Ru / MS2 / bulk elastic modulus 351 GPa; vs observed: bulk modulus = 320.8 GPa (300 K)
Cu2Sb-type Mn2Sb / SCAN / V/N 18.1 A^3/atom; vs observed: volume = 18.17 Å³/atom (diffraction)